Computed values

[GGA-PBE] hessite (Ag2Te), (010) facet, slab thickness = 9.1 Å: calculated energy band gap = 0.59 eV [measured: bulk Ag2Te (P21/c): band gap 0.06 eV (bulk)]
[PBE0@PBE] vacancy-ordered double perovskite PtCs2Br6: calculated energy band gap = 3.06 eV [measured: optical gap 1.88 eV (powder)]
[GGA-PBE] L12 Al3Hf, (111) facet, slab thickness = 21.1 Å: calculated energy band gap = 0.00 eV [measured: bulk Al3Hf (I4/mmm): band gap 0 eV (metallic, no gap)]
[HSE06@PBE] rhombohedral BiSbTe3 (R3m), 2D form, 2 monolayers: calculated energy band gap = 0.68 eV